{"formula": "Pt2Nb3Mo3", "sg": "R32", "xc": "r2SCAN", "calculated density [g cm⁻³]": 12.11, "mean distance to the closest neighbouring atom [Å]": 2.608, "cell length a [Å]": 7.169, "lattice parameter c [Å]": 8.841, "average distance from the Mo site to its 14 nearest neighbors [Å]": 2.950}
{"formula": "Ag2RuSc2", "sg": "I4/mmm", "xc": "PET-OMat-S (machine-learned potential)", "frequency of the lowest Γ-point optical mode (negative values denote imaginary frequencies) [1/cm]": 102.7}
{"formula": "Ag2NiSi", "sg": "I4/mmm", "xc": "HSE06", "remark": "without LO-TO splitting", "highest-frequency Γ mode without LO–TO splitting [1/cm]": 221}
{"formula": "LiO8", "sg": "Cm", "case": "external pressure of 1.5 GPa", "xc": "r2SCAN", "cell length a [Å]": 7.872, "lattice parameter c [Å]": 4.900, "calculated density [g cm⁻³]": 2.518, "mean distance to the closest neighbouring atom [Å]": 1.313, "shortest center-to-vertex distance in the Li coordination polyhedron [Å]": 2.020, "ΔV/V [%]": -4.119}
{"formula": "Li2O", "sg": "Fm-3m", "xc": "r2SCAN+D4", "remark": "without LO-TO splitting", "highest-frequency Γ mode without LO–TO splitting [1/cm]": 551, "experiment": "highest zone-centre phonon 520 cm⁻¹ (antifluorite, powder, Raman spectroscopy)"}
{"formula": "GaAlPd2Te8", "sg": "P-1", "xc": "PET-OMat-S (machine-learned potential)", "VRH shear modulus G [GPa]": 20.15, "Hill-averaged Young's modulus [GPa]": 53.92, "highest zone-center phonon frequency of the computed cell [1/cm]": 273.8, "formation energy referenced to the C2/m phases of PdAlTe4 and PdGaTe4 [meV/atom]": 0.899, "Poisson's ratio from the Hill-averaged bulk and shear moduli": 0.338, "v_L (polycrystal) [km/s]": 3.429}
{"formula": "3R-NbS2", "sg": "R3m", "case": "+2.25% shear strain between [11-20] and [1-100]", "xc": "rVV10", "remark": "without LO-TO splitting", "highest-frequency Γ mode without LO–TO splitting [1/cm]": 370, "experiment": "unstrained NbS2 (3-layer polytype, R3m): highest zone-centre phonon 450 cm⁻¹ (Raman spectroscopy)"}
{"formula": "Na2KPO3S", "sg": "Cm", "case": "(001)-plane biaxial strain: -1.5%", "xc": "PBEsol", "average volume per atom [Å3/atom]": 16.1}